DFT results

Crystal, Symmetry, Case, Method, Remark, Result, expt.
Li6Cl2IBr3, "P1, No. 1", -, CAM-B3LYP, doubtful: it includes the strain energy of another functional's geometry, ΔH_mix relative to Li3ClI2 (Imm2) and Li3ClBr2 (Imm2) 4.360 meV atom⁻¹, -
LaLuCu2O2Se2, "P4mm, No. 99", -, r²SCAN, without LO-TO splitting, top zone-centre optical mode 492 cm^-1, -
Cs2Pb2I2Cl3Br, "Amm2, No. 38", [100]–[001] shear strain: +5.4%, PBEsol, without LO-TO splitting, top zone-centre optical mode 218 cm^-1, -
IrPSe, P213, -, HSEsol+SOC, -, softest optical mode frequency at q = 0 (negative if unstable) 134.9 cm^-1, -
GeSi3, "P-6m2, No. 187", -, PET-OMAD-S (machine-learned potential), without LO-TO splitting, top zone-centre optical mode 489 cm^-1, "Si0.75Ge0.25 (diamond-type random alloy, Fd-3m): highest zone-centre phonon = 502 cm⁻¹ (film, 300 K, Raman scattering)"
rutile stannic oxide, -, +1% equibiaxial strain in (100), LDA, -, cell volume per atom 12.3 Å³ per atom, unstrained SnO2 (P42/mnm): volume = 11.92 Å³/atom (diffraction)
Mg2LaZn2, "I4/mmm, No. 139", -, r²SCAN, without LO-TO splitting, top zone-centre optical mode 263 cm^-1, -
ZrIrCoAl, "F-43m, No. 216", -1.2% equibiaxial strain in (001), HSE06, -, softest optical mode frequency at q = 0 (negative if unstable) 163.0 cm^-1, -
Sc4Co, "I4/m, No. 87", -, PBEsol, -, second-order elastic constant C33 134.3 GPa; second-order elastic constant C44 36.11 GPa; Poisson's ratio (Hill) 0.328; longitudinal wave velocity of the polycrystalline aggregate 5.052 km/s; isotropic aggregate VS 2.559 km/s; ΘD (elastic) 314.4 K, -
MnSF, P3m1, -, rVV10, not the ground state, average DOS within approximately ±0.2 eV of the Fermi level 0.466 states/eV per atom; mean Fermi velocity ⟨vF⟩ 2.113 10⁵ m/s; spin polarization around the Fermi energy 97.60 %; second-order elastic constant C11 77.87 GPa; second-order elastic constant C12 75.40 GPa; second-order elastic constant C13 19.37 GPa, -
Ti6PdPt, Pm-3, "+2.25% biaxial strain in the (110) plane, other dimensions held", r²SCAN, without LO-TO splitting, top zone-centre optical mode 283 cm^-1, -
CaMgPt2Al, "I-4m2, No. 119", -, PET-OMAD-S (machine-learned potential), -, K0 93 GPa, -
MoCu3Al2, "P4/mmm, No. 123", -, BEEF-vdW, -, cell volume per atom 13.5 Å³ per atom, -
SrHfO3, Cmcm, +3% biaxial strain in the (010) plane, PBEsol, -, softest optical mode frequency at q = 0 (negative if unstable) -88.43 cm^-1; mean electronic dielectric constant ε∞ 4.475; static refractive index n(0) averaged over directions 2.115, -
MgCd2Se3, "Cmc21, No. 36", -, r²SCAN, -, mean electronic dielectric constant ε∞ 5.466; static refractive index n(0) averaged over directions 2.338, -
Ga7NP3As3, R3m, -, r²SCAN, -, a-axis length 3.841 angstrom; unit cell dimension c 65.73 angstrom; ρ_calc 4.862 g/cm3; mean nearest-neighbour distance 2.299 angstrom, -
MgCd2ZnS4, "R3m, No. 160", -, PBEsol, -, cell volume per atom 22.7 Å³ per atom, -
La2YHf, "Pmmm, No. 47", -, MS0, -, heat of formation 0.17 eV atom⁻¹, -
BaSrGe, "F-43m, No. 216", -, r²SCAN, -, heat of formation -0.61 eV atom⁻¹, -
VPd2Pt, "P4/mmm, No. 123", -, SevenNet-l3i5 (machine-learned potential), -, cell volume per atom 15.0 Å³ per atom, -
HgRhF6, "R-3, No. 148", -, r²SCAN, -, softest optical mode frequency at q = 0 (negative if unstable) 96.11 cm^-1, -
BaCaZn2Pb2, "P-3m1, No. 164", -, r²SCAN, without LO-TO splitting, top zone-centre optical mode 177 cm^-1, -
zeta-Ti4N3, -, -, PET-MAD-S 1.6 (machine-learned potential), doubtful: the cell is unstable against strain in DFT, K0 209 GPa, -
SrNi2As2, I4/mmm, -, AM05, doubtful: it relaxed to a cell whose proportions differ from the given one's by over 8%, cell volume per atom 17.1 Å³ per atom, -